According to r2SCAN+U+rVV10, Cs2LiVCl6 [P-3m1, No. 164] has a hole mass (in the ab plane) of 46 m_e.
At the DFT-r2SCAN level, Ba3Ga2Ge4O14 [P321, No. 150] shows an electron effective mass of 0.38 m_e.
At the r2SCAN+rVV10 shifted to the HSE06 gap level, AgGaSnSe4 [I-4] shows a refractive index at 589 nm (across c) of 3.17 and a refractive index at 589 nm (along c) of 3.22.
According to DFT-r2SCAN, LaAsO [P21/m] has a formation energy of -2.5 eV/atom.
According to DFT-r2SCAN, Mn12Ge4N3 [P4/m, No. 83] has a mean Bader charge (Mn) of 0.74 e, a mean Bader charge (Ge) of -0.98 e and a mean Bader charge (N) of -1.67 e.
According to DFT-r2SCAN, Zr6NiC4 [Cmcm, No. 63] has a resistivity times mean free path along worst axis of 59.8 ×10⁻¹⁶ Ω m².
At the r2SCAN shifted to the HSE06 gap level, Tl3IrF6 [Immm] shows a refractive index at long wavelengths of 1.82, an electronic permittivity of 3.33, a refractive index at 589 nm of 1.87, a birefringence at long wavelengths of 0.041, a birefringence at 589 nm of 0.048 and a Abbe number of 26.
At the DFT-r2SCAN level, Cr2Rh9Pt [P-1] shows an electrons per atom (filled shells, Cr 3d) of 4.9, a band centre from the Fermi level (filled shells, Cr 3d) of -2.20 eV, an electrons per atom (filled shells, Rh 4d) of 8.2, a band centre from the Fermi level (filled shells, Rh 4d) of -3.04 eV, an electrons per atom (filled shells, Pt 5d) of 8.8 and a band centre from the Fermi level (filled shells, Pt 5d) of -4.00 eV.
Measurements on KSbP2S6 (P21) find an optical gap of 2.9 eV (give or take 0.1, at room temperature, by diffuse reflectance, on a powder). According to DFT-HSE06, KSbP2S6 [P21, No. 4] has a theoretical band gap of 3.2 eV.
According to DFT-r2SCAN, YPd2Sn [P63/mmc] has a states at the Fermi level of 0.45 per eV per atom.
At the DFT-r2SCAN level, PdPt4Se8 [R-3m, No. 166] shows a formation energy of -0.4 eV/atom.
According to DFT-HSE06, CrTiAsO6 [P-31c, No. 163] has a theoretical band gap of 3.8 eV.
According to DFT-r2SCAN, Rh2TiIn [I4/mmm] has a states at the Fermi level of 0.31 per eV per atom.
According to DFT-HSE06, xanthiosite (Ni3(AsO4)2) has a theoretical least direct gap of 4.33 eV.
According to DFT-r2SCAN, Na3Cr3GeSe8 [R-3m, No. 166] has a Curie Weiss temperature of 39 K.
According to DFT-r2SCAN, LaRhAl6 [P4/mmm, No. 123] has an electrons per atom (filled shells, La 5d) of 2.3, a band centre from the Fermi level (filled shells, La 5d) of -2.28 eV, an electrons per atom (filled shells, La 4f) of 0.2, a band centre from the Fermi level (filled shells, La 4f) of -1.37 eV, an electrons per atom (filled shells, Rh 4d) of 8.6 and a band centre from the Fermi level (filled shells, Rh 4d) of -3.01 eV.
At the DFT-r2SCAN level, La4Ag3Ga2 [P-3m1] shows a width of hyperbolic range of 0.00 eV and a mean interband ε2 from 800 to 2500 nm of 41.
According to DFT-r2SCAN, Sr2LaRh4Sn3 [P-4m2, No. 115] has a resistivity times mean free path along worst axis of 180 ×10⁻¹⁶ Ω m².
At the r2SCAN+rVV10 level, RbGeTaS5 [P-1] shows a mean Bader charge (Rb) of 0.85 e, a mean Bader charge (Ge) of 1.41 e, a mean Bader charge (Ta) of 2.21 e and a mean Bader charge (S) of -0.90 e.
According to DFT-r2SCAN, Sc2MgAu3 [P-3m1, No. 164] has a resistivity times mean free path along worst axis of 15.1 ×10⁻¹⁶ Ω m².
According to DFT-r2SCAN, Mg2ZrRh [I4/mmm, No. 139] has a theoretical band gap of 0.0 eV.
According to r2SCAN+U, Rb3Mn2SnF9 [P-3m1, No. 164] has an electrons per atom (filled shells, Rb 4p) of 6.0, a band centre from the valence band top (filled shells, Rb 4p) of -10.52 eV, an electrons per atom (filled shells, Mn 3d) of 5.1, a band centre from the valence band top (filled shells, Mn 3d) of -2.32 eV, an electrons per atom (filled shells, Sn 5s) of 1.8 and a band centre from the valence band top (filled shells, Sn 5s) of -3.89 eV.
According to DFT-r2SCAN, La2MnPt3As4 [P-4m2] has a sizes of spin moments (with spin-orbit coupling, Mn) of 3.84 μB.
According to DFT-r2SCAN, Ru3CuGa4 [Pmmm, No. 47] has a resistivity times mean free path along worst axis of 27.7 ×10⁻¹⁶ Ω m².